NaAgS in Cmme; SevenNet-0 (machine-learned potential); minimum optical phonon frequency ω_min at the Γ point (imaginary modes negative) 39.58 cm-1
tetragonal Li₂IrIn in I4/mmm; PET-OMat-S (machine-learned potential); minimum optical phonon frequency ω_min at the Γ point (imaginary modes negative) 101.2 cm-1
rhombohedral In₄HgSb₄Se in R3m, uniaxial [112̄0] strain of +1.6%; DFT-PBEsol; strain-induced change in total energy 1.217 meV atom⁻¹; σ (uniaxial, tension positive) 0.770 GPa
rhombohedral LaRbS₂ in R3̄m; DFT-PBEsol; electron band mass 0.63 m₀
trigonal In₄NAs₃ in P3m1, +3% [0001] uniaxial strain, lateral dimensions fixed; v2-sregTM; DOS near EF (about ±0.2 eV) 0.106 states/eV per atom
rhombohedral Al₃In₂AsSb₄ in R3m; DFT-PBEsol; formation energy per atom -0.12 eV per atom
orthorhombic ordered Cd₀.₇₅Hg₀.₂₅S in Amm2; hybrid DFT (HSE06); mean atomic volume 27.0 Å^3/atom
ZnGaF5 in Immm, +3% uniaxial strain along [100], other dimensions held; DFT-PBEsol; electron band mass 0.41 m₀
Pt3FeNi4 in Pmm2; MACE-MPA-0 (machine-learned potential); formation energy per atom -0.08 eV per atom
orthorhombic Sn₃GaNb₂ in Fdd2; PET-MAD-S 1.6 (machine-learned potential); bulk modulus B0 88 GPa
Zn2GeO4 in I-42d, at 2.5 GPa; SevenNet-l3i5 (machine-learned potential); mean atomic volume 12.3 Å^3/atom [lab value: Zn2GeO4 (R-3) at ambient pressure: volume = 13.41 Å³/atom (diffraction)]
orthorhombic GeSi₅C₅Sn in Pmm2; r2SCAN+rVV10; formation energy per atom 0.11 eV per atom
triclinic C₁₄H₁₄Cl₂CdN₂O in P1̄; HSE06+D3 (remark: doubtful); hole effective mass (harmonic mean over directions) 2.455 m₀
NbO in Pm-3m, +1.5% uniaxial strain along [111], other dimensions held; DFT (r2SCAN); mean nearest-neighbour distance 2.119 angstrom; shortest center-to-vertex distance in the O coordination polyhedron 2.119 angstrom; distance from O to its farthest first-shell neighbor 2.119 angstrom
monoclinic C₄O₂Se₄ in P2₁/c, under biaxial strain of +1.5% in the (010) plane, other dimensions fixed; r2SCAN+D3(BJ); electron band mass 2.39 m₀
rhombohedral rubidium azide in R3̄m; DFT (LDA) (remark: doubtful); hole effective mass (harmonic mean over directions) 1.862 m₀